Compound; Symmetry; Case; Method; Remark; Result; experiment
Sr₂PtZn₃Ga₄; P4̄m2; -; r²SCAN+SOC; -; volume 20 Å³/atom; -
La₄RhAg₃; Pmm2; (100) biaxial strain, ε = -0.75%; PET-OMat-S (machine-learned potential); -; "strain energy 0.490 meV per atom; avg. in-plane stress (+ = tension) -0.393 GPa"; -
NaYSSe; R3m; [0001]–[11̄00] shear strain: +3%; PBEsol; -; "absorption edge at α = 10 μm⁻¹ 2.795 eV; reflectance R at λ = 589 nm 23.27 %; n at 589 nm 2.864; k (589 nm) 0.000; n at 193 nm 2.292; k (193 nm) 1.988"; -
LaSeI; Pnma; -; r2SCAN; doubtful: the result may have an error that comes from the set-up or the analysis; volume 42 Å³/atom; -
Ni4Ag5; I4/mmm; -; r²SCAN+rVV10; -; "mean density of states in a window of roughly ±0.2 eV centred on EF 0.568 states/eV per atom; DOS spin polarization near EF -48.36 %; largest single-site spin moment (m_max) 0.637 μ_B"; -
Pt5S2Se4Te4; P3m1; -; r²SCAN-L; doubtful: it includes the strain energy of another functional's geometry; formation enthalpy -0.3 eV/atom; -
Mo₂TiPtSe₈; P2/m; pressure: 2 GPa; rev-vdW-DF2; -; volume 20 Å³/atom; -
YBrClI; P1̄; +0.5% uniaxial strain parallel to [010]; r²SCAN+D3(BJ); -; "cell parameter a 7.830 Å; lattice parameter b 7.996 Å; c-axis length 7.978 Å; mass per unit volume 4.513 g/cm³; average distance from each atom to its closest neighbor 2.859 Å; shortest bond length from Cl to its first coordination sphere 2.710 Å"; -
Nb₆NiPt; Pm3̄; -; r2SCAN; -; "mass per unit volume 10.01 g/cm³; average distance from each atom to its closest neighbor 2.624 Å; cell parameter a 5.125 Å; mean bond length between the Pt site and its 12 nearest neighbours 2.869 Å"; -
TiMn₂Fe₅; I4/mmm; -; r2SCAN; doubtful: it relaxed to a cell whose proportions differ from the given one's by over 8%; "mean density of states in a window of roughly ±0.2 eV centred on EF 0.764 states/eV per atom; DOS spin polarization near EF -47.39 %; largest single-site spin moment (m_max) 3.606 μ_B; atomic orbital magnetic moment (most magnetic element) 0.048 μ_B"; -
ordered Cd₀.₂₅Hg₀.₂₅Zn₀.₅Te; Pm; Pm chemical order, 46% hetero-pairs; CAM-B3LYP; -; theoretical bandgap energy 3.7 eV; -
K₂PtF₆; P3̄m1; -; SCAN; -; formation enthalpy -2.4 eV/atom; formation enthalpy = -2055 kJ/mol (at 298 K, by solution calorimetry)
Fe₂TlTe₃; Cmcm; +−+− spin arrangement; r2SCAN; -; "mean density of states in a window of roughly ±0.4 eV centred on EF 0.334 states/eV per atom; largest single-site spin moment (m_max) 2.635 μ_B"; -
LaPtAsO; P4/nmm; -; WC; -; mean density of states in a window of roughly ±0.2 eV centred on EF 0.392 states/eV per atom; -
SrCuSF; P4/nmm; -; HSE06; -; "absorption edge at α = 10 μm⁻¹ 3.872 eV; reflectance R at λ = 589 nm 14.32 %; n at 589 nm 2.218; k (589 nm) 0.000; n at 193 nm 2.294; k (193 nm) 1.101"; -
ordered Mg₀.₃₇₅Hg₀.₆₂₅S₀.₈₇₅Se₀.₁₂₅; P3m1; at the lattice parameters of Cd₃Hg₅S₇Se; HSE06; -; theoretical lowest direct bandgap 0.475 eV; -
LuAgP₂; P4/nmm; at the lattice parameters of LuCuP₂; r2SCAN; -; "average distance from each atom to its closest neighbor 2.625 Å; mean bond length between the Ag site and its 8 nearest neighbours 2.598 Å"; -
V₂Ta₃Nb₂C₇; R3m; ε = +2.4% along [0001], all other strain components zero; r2SCAN; -; "mean density of states in a window of roughly ±0.4 eV centred on EF 0.406 states/eV per atom; strain energy 10.29 meV per atom; σ (uniaxial, tension positive) 12.80 GPa"; -
CaCoNi₂Ga₄; R3̄m; (101̄0) biaxial strain, ε = -0.75%; r2SCAN; -; "strain energy 0.985 meV per atom; avg. in-plane stress (+ = tension) -1.047 GPa"; -
cubic CaF₂; -; ε = +1% along [111], all other strain components zero; mBJ; -; electron effective mass 3.34 m₀; -
FeSeO; P2₁/c; (100) biaxial strain, ε = -2.4%; r2SCAN; -; "strain energy 18.49 meV per atom; avg. in-plane stress (+ = tension) -10.57 GPa"; -
ZrMo₂S₈; P3̄m1; -; DD-RSH-CAM; -; theoretical bandgap energy 1.0 eV; -
Y₃NiZn₂Al₃; P6̄2m; +1% uniaxial strain parallel to [0001]; r2SCAN; -; mean strain normal to the load axis -0.411 %; -
VTaMoMn; P4₂/mmc; -; r2SCAN; doubtful: a missing or small moment may come from starting with too little spin, or none; volume 14 Å³/atom; -
Mo₁₀B₄AsP; I422; +1% uniaxial strain parallel to [100]; r2SCAN; -; volume 13 Å³/atom; -
AuGaO₂; P6₃/mmc; -; WC; -; theoretical bandgap energy 0.0 eV; -
NdNi₄Si; Cmmm; -; PBEsol; -; "mean density of states in a window of roughly ±0.2 eV centred on EF 1.179 states/eV per atom; DOS spin polarization near EF 50.98 %; largest single-site spin moment (m_max) 2.880 μ_B"; -
CuNi; Pmma; at the lattice parameters of CuPt; r2SCAN; -; theoretical bandgap energy 0.0 eV; -
Co2Ga2Ge; P-3m1; -2% biaxial strain in the (0001) plane; BLYP; -; mean density of states in a window of roughly ±0.2 eV centred on EF 0.591 states/eV per atom; -
AgNi₈In₃; R3m; -; r2SCAN; -; volume 13 Å³/atom; -
KTlInF₇; Imma; Imm2 chemical order, 0% hetero-pairs; PBEsol; -; theoretical bandgap energy 2.7 eV; -
TiMoTaC₃; P3m1; -; r2SCAN; -; volume 11 Å³/atom; -